DFT results

crystal  space group  system  theory  remark  volume [Å³ per atom]  observed
K2CaBr4  I4/mmm  -  TPSS  -  39.1  -
LaRhAl4Si2  P4/mmm  -  r²SCAN  -  18.1  -
AlWO4  #65  +0.75% [010] uniaxial strain  HSE  -  9.9  unstrained AlWO4 (C2/m): volume = 9.78 Å³/atom (diffraction)
Cu4TaMg  #216  -  MS0  -  13.3  -
Zr3GeO8  I-42m  at 3 GPa  r²SCAN  -  10.9  Zr3GeO8 (I-42m) at ambient pressure: volume = 10.91 Å³/atom (diffraction)
BaSrGeAs2  P21  +1.5% biaxial strain in the (001) plane  MACE-MPA-0 (machine-learned potential)  -  31.0  -
Pd3NiZr4P4  #42  -  r2SCAN+rVV10  -  19.0  -
AlRbPH  #186  -  revTPSS  -  21.8  -
NbIrGe  P-42m  -  GAM  -  18.6  NbIrGe (Pnma): volume = 15.52 Å³/atom (diffraction)
Au2ZnIn3  Pn-3m  -  rSCAN  -  22.3  -
SnPbSeTe  #25  (001) in-plane biaxial strain of +1.2%  GGA-PBEsol  -  30.2  -
Sr2RhFeSi2  P-4m2  -  GAM  -  23.9  -
Bi2InAu2  #194  pressurized to 6 GPa  MS-B86bl  -  24.2  -
Mn2ScB6  #71  spin-paired calculation  r²SCAN  -  8.5  -
NbSiSe  P4/nmm  -1.6% biaxial strain in the (001) plane  r2SCAN+D3(BJ)  -  17.9  -
PbCu2BeTe4  #40  -  SevenNet-0 (machine-learned potential)  -  28.8  -
Ni7Fe2  #189  (10-10) in-plane biaxial strain of +2.4%  GGA-PBEsol  -  10.9  -
Sn3Pd2  #194  -  rev-vdW-DF2  -  22.8  -
SiH4  #217  -  DFT-LDA  -  10.6  -
AgMgCl3  #162  -  GGA-PBEsol  -  22.4  -
SnW2S8  P-3m1  -  r2SCAN+D3(BJ)  -  25.9  -
TiHf2S2Se4  #156  -  rVV10  -  23.7  -
ordered Zr0.75Ti0.25Se2  #71  -  GGA-PBEsol  -  24.9  -
Cr2TaB4  #71  -  r²SCAN  -  8.7  -
In2NP  #160  -  vdW-DF-cx  -  20.7  -
Mo2SnS3Se3  #156  -  r2SCAN+D3(BJ)  -  20.7  -
Ta4Si3P  #166  -  optPBE-vdW  -  17.1  -
C4H20B4I2N2O6  #2  pressurized to 3 GPa  r2SCAN+D3(BJ)-ATM+SOC  -  8.8  -
Nb4Ru5Ag  C2/m  -  r²SCAN  -  15.8  -
Co2Ti5  #15  +1% [010] uniaxial strain  r²SCAN  -  15.3  -
KLaP  Imm2  at 6 GPa  GGA-PBEsol  -  25.1  -
HfTi2Pt4Sb4  Ama2  -  GGA-PBEsol  doubtful: it relaxed to a cell whose proportions differ from the given one's by over 8%  21.5  -